{"formula": "Na3BaYbN", "sg": "P3m1", "xc": "r2SCAN meta-GGA", "cell volume per atom [Å3/atom]": 31.7}
{"formula": "silver(I,III) oxide", "sg": "P42/mmc", "xc": "r2SCAN meta-GGA", "cell volume per atom [Å3/atom]": 14.5, "observed": "AgO (C2/c): volume = 13.33 Å³/atom (diffraction)"}
{"formula": "LiCuO", "sg": "I4/mmm", "xc": "r2SCAN+U", "cell volume per atom [Å3/atom]": 11.2, "observed": "volume = 11.50 Å³/atom (diffraction)"}
{"formula": "Ba3BiP", "sg": "P-6m2", "xc": "r2SCANh", "cell volume per atom [Å3/atom]": 41.2}
{"formula": "Ta3SiC2S4", "sg": "P-3m1", "xc": "r2SCAN+rVV10", "cell volume per atom [Å3/atom]": 15.6}
{"formula": "OsSn2", "sg": "I4/mcm", "xc": "r2SCAN meta-GGA", "cell volume per atom [Å3/atom]": 19.8}
{"formula": "Lu2TaReN6", "sg": "Pc", "xc": "r2SCAN+rVV10", "cell volume per atom [Å3/atom]": 11.6}
{"formula": "Sc2FePd", "sg": "Fm-3m", "xc": "r2SCAN meta-GGA", "cell volume per atom [Å3/atom]": 17.0}
{"formula": "lithium hexafluoroantimonate(V)", "sg": "R-3", "xc": "r2SCAN meta-GGA", "cell volume per atom [Å3/atom]": 12.7}
{"formula": "Na2CoTe2F", "sg": "P-3m1", "xc": "r2SCAN+rVV10", "cell volume per atom [Å3/atom]": 19.8}
{"formula": "mercury(II) bromide iodide", "sg": "Cmc21", "xc": "r2SCAN+D4", "cell volume per atom [Å3/atom]": 37.2}
{"formula": "Pa3Co3Sb4", "sg": "I-43d", "xc": "r2SCAN+rVV10", "cell volume per atom [Å3/atom]": 20.0}